DFT results

At the PBEsol level, rock-salt InP in Fm-3m shows an enthalpy of formation of 0.0 eV per atom. Experimentally, InP (F-43m) has a formation enthalpy of -88.7 kJ/mol (298 K). According to PBEsol, NiAgRh₆ in P-6m2, No. 187 has an enthalpy of formation of 0.2 eV per atom. At the PBEsol level, Mg2Hg4S3Te3 in P3m1 shows an enthalpy of formation of -0.5 eV per atom. At the SevenNet-0 (machine-learned potential) level, CuSbF₂I₂ in P4mm, No. 99 (remark: doubtful: it includes the strain energy of another functional's geometry) shows an enthalpy of formation of -1.1 eV per atom. According to LAK, ordered Ta₀.₅Nb₀.₅P in P-6, No. 174 (remark: doubtful: it includes the strain energy of another functional's geometry) has an enthalpy of formation of -0.4 eV per atom. At the PET-OMAD-S (machine-learned potential) level, HgCd₂BeS₄ in Pm, No. 6 shows an enthalpy of formation of -0.6 eV per atom. At the PBEsol level, AlGaIn₄P₆ in P3m1, No. 156 shows an enthalpy of formation of -0.3 eV per atom. According to SevenNet-l3i5 (machine-learned potential), ordered In₀.₅Ga₀.₅As₀.₅Sb₀.₅ in P3m1, No. 156 has an enthalpy of formation of -0.1 eV per atom. At the MS2 level, TaRuCoPt in P4mm (remark: doubtful: it includes the strain energy of another functional's geometry) shows an enthalpy of formation of -0.2 eV per atom. According to r2SCAN, rock-salt ZrC in Fm-3m, No. 225 has an enthalpy of formation of -1.1 eV per atom. When ZrC (Fm-3m) is measured, the formation enthalpy is -202.1 kJ/mol (cubic, NaCl-type). At the SevenNet-l3i5 (machine-learned potential) level, 2H-VSe₂ in P6₃/mmc, No. 194 (remark: doubtful: it includes the strain energy of another functional's geometry) shows an enthalpy of formation of -0.7 eV per atom. At the PBE level, Fe7P6As in Cmc21 shows an enthalpy of formation of -0.5 eV per atom. According to PET-OMAD-S (machine-learned potential), YAlB2N4 in R3m has an enthalpy of formation of -0.7 eV per atom. According to PET-OMat-S+D3(BJ) (machine-learned potential), In5Sb2As3 in C2 has an enthalpy of formation of -0.1 eV per atom. According to PBEsol, Cu₂NiRu in Pmm2, No. 25 (remark: doubtful: it includes the strain energy of another functional's geometry) has an enthalpy of formation of 0.2 eV per atom. According to PET-OMAD-S (machine-learned potential), SiGe3 in P3m1 has an enthalpy of formation of 0.0 eV per atom. According to PBEsol, TiSi2O6 in C222 has an enthalpy of formation of -2.9 eV per atom. At the PET-OMat-S (machine-learned potential) level, NaKSi₇ in P3m1, No. 156 shows an enthalpy of formation of 0.2 eV per atom. At the optB88-vdW level, ordered TiS₁.₅Se₀.₅ in P3m1, No. 156 (remark: doubtful: it includes the strain energy of another functional's geometry) shows an enthalpy of formation of -1.5 eV per atom. At the PET-MAD-S 1.6+D3(BJ) (machine-learned potential) level, AlGaInP₃ in P3m1, No. 156 shows an enthalpy of formation of -0.5 eV per atom. According to rSCAN, Ga₂Ta₃ in P4/mbm, No. 127 (remark: doubtful: it includes the strain energy of another functional's geometry) has an enthalpy of formation of -0.4 eV per atom. At the PBEsol level, Ga₂Co₃Mn₃ in P-4m2, No. 115 shows an enthalpy of formation of -0.1 eV per atom. According to PBEsol, ordered CdS₀.₅Se₀.₅ in P3m1, No. 156 (ordering with P3m1 symmetry, 12% of pairs unlike) has an enthalpy of formation of -0.6 eV per atom. According to LDA, TiMoS4 in P2/m has an enthalpy of formation of -1.2 eV per atom. According to r2SCAN, ordered Sn₁.₅Ge₀.₅C in P3m1, No. 156 has an enthalpy of formation of 0.7 eV per atom. At the SevenNet-0 (machine-learned potential) level, ordered In₀.₅Ga₀.₅S₀.₅Te₀.₅ in Fmmm, No. 69 shows an enthalpy of formation of -0.3 eV per atom. According to PBE, SnNi₈Mn₇ in R-3m, No. 166 has an enthalpy of formation of -0.1 eV per atom. According to MACE-MPA-0 (machine-learned potential), rhombohedral NbKO₃ (Cc input geometry) has an enthalpy of formation of -2.6 eV per atom. In experiments on NbKO3 (orthorhombic perovskite, Amm2), the formation enthalpy is -1336 kJ/mol, or -2.769 eV/atom (powder, 298 K, oxide melt solution calorimetry with thermochemical cycle). At the PET-OMAD-S (machine-learned potential) level, ordered GaP₀.₂Sb₀.₈ in P4/mmm, No. 123 (remark: doubtful: it relaxed to a cell whose proportions differ from the given one's by over 8%) shows an enthalpy of formation of 0.1 eV per atom. According to r2SCAN, MoW₂S₆O₃ in Cmmm, No. 65 (remark: doubtful: it includes the strain energy of another functional's geometry) has an enthalpy of formation of -0.8 eV per atom. At the PBE level, LiInS in C2/m, No. 12 (remark: doubtful: it includes the strain energy of another functional's geometry) shows an enthalpy of formation of -0.6 eV per atom. At the PBE level, InSe in I4/mcm, No. 140 shows an enthalpy of formation of -0.4 eV per atom. In the lab, InSe (phase not stated) shows a formation enthalpy of -118 kJ/mol (298.15 K).